gallium aluminum antimonide GaAl2Sb3 (I-4m2, No. 119), under uniaxial strain of +1% in the [001] direction
functional: MACE-MPA-0 (machine-learned potential)
energy relative to the unstrained structure: 0.420 meV/atom
uniaxial tensile stress (negative in compression): 0.454 GPa

mercury lead phosphide Hg2PbP2 (P-4m2, No. 115)
functional: LDA
bulk modulus B: 80 GPa

SiO2 (Pccn)
functional: PBEsol
mean atomic volume: 14 Å3/atom
expt.: SiO2 (P3221): volume = 12.56 Å³/atom (298 K, diffraction)

zirconium niobium carbide ZrNbC2 (R-3m, No. 166)
functional: PBE
DOS at the Fermi level: 0.333 states/eV per atom
average Fermi velocity: 6.705 10⁵ m/s

ordered Si0.25Ge0.75O2 (C2, No. 5)
functional: optB88-vdW
conduction-band effective mass: 0.50 mₑ

orthorhombic perovskite BaTiO3, under uniaxial strain of +1.5% in the [010] direction
functional: PBEsol
remark: without LO-TO splitting
highest Γ-point phonon frequency: 525 cm^-1
expt.: unstrained BaTiO3 (Amm2): highest zone-centre phonon = 532 cm⁻¹ (Raman scattering)

Mo2Al2CN3 (P3m1, No. 156)
functional: PBE
mean atomic volume: 10 Å3/atom

iron thallium vanadium oxide FeTl2V2O8 (P4bm, No. 100)
functional: PBE+U
largest atomic spin magnetic moment: 3.680 μ_B

Pt-Ni compound PtNi3 (Pmmm, No. 47), under uniaxial strain of +0.8% in the [010] direction
functional: MEAM (force field)
energy relative to the unstrained structure: 0.326 meV/atom
uniaxial tensile stress (negative in compression): 1.089 GPa

ordered Hg0.25Cd0.75S0.75Te0.25 (Cm, No. 8)
functional: HSEsol
theoretical lowest direct band-gap energy E_dir: 0.864 eV

ThCr2Si2-type SrPd2Sb2
functional: revTPSS
mean atomic volume: 23 Å3/atom

CaCuOS (Pmmm, No. 47)
functional: PBEsol
average Fermi velocity: 5.789 10⁵ m/s

NaLaTi2O6 (P4/mmm)
functional: LDA+U
remark: doubtful
harmonic average of the effective mass of holes over crystal directions: 1.191 mₑ

ordered CdSe0.5Te0.5 (P-4m2, No. 115)
functional: PET-OMat-S (machine-learned potential)
elastic stiffness c44: 19.71 GPa
VRH Poisson's ratio: 0.340
longitudinal sound speed in the polycrystalline material: 3.285 km s⁻¹
vt (polycrystal): 1.618 km s⁻¹
θD from elastic constants: 168.5 K

strontium iodide SrI2 (Fm-3m, No. 225), -1.5% (001) biaxial strain
functional: r2SCAN
mean atomic volume: 42 Å3/atom
expt.: unstrained SrI2 (Pbca): volume = 41.45 Å³/atom (diffraction)

VZrS2Se2 (P3m1), on the lattice of HfZrS2Se2
functional: LDA
magnetic moment: 0.2 μ_B/atom

niobium germanide Nb2Ge (P-3m1, No. 164)
functional: PBEsol
mean atomic volume: 18 Å3/atom

copper indium tin phosphide CuInSn2P4 (I-4, No. 82), uniaxial ε_[001] = +2.4%, ε⊥ = 0
functional: PBEsol
energy relative to the unstrained structure: 4.048 meV/atom
uniaxial tensile stress (negative in compression): 2.508 GPa

lithium niobium osmium oxide Li2NbOsO6 (R-3, No. 148)
functional: MACE-MPA-0 (machine-learned potential)
bulk modulus B: 129 GPa

CaAgScN2 (R3m), on the lattice of CaTlScN2
functional: PBE
near-Fermi-level density of states (DOS, window half-width ≈ 0.2 eV): 0.499 states/eV per atom

hcp Rh, under uniaxial strain of +1% in the [0001] direction
functional: PBE
theoretical band-gap energy: 0.0 eV
expt.: unstrained Rh (phase not stated): band gap = 0 eV (a metal, no gap)

scandium bismuth aluminum oxide Sc2BiAlO6 (P-6m2, No. 187)
functional: PBEsol
harmonic average of the effective mass of holes over crystal directions: 0.905 mₑ

Co-Cu-Sn compound CoCu5Sn6 (R-3, No. 148), under biaxial strain of +3% in the (0001) plane, other dimensions fixed
functional: RPBE
near-Fermi-level density of states (DOS, window half-width ≈ 0.4 eV): 0.517 states/eV per atom

gallium aluminum nitride Ga5AlN6 (R3, No. 146), under uniaxial strain of -0.5% in the [0001] direction
functional: r2SCAN
mean atomic volume: 11 Å3/atom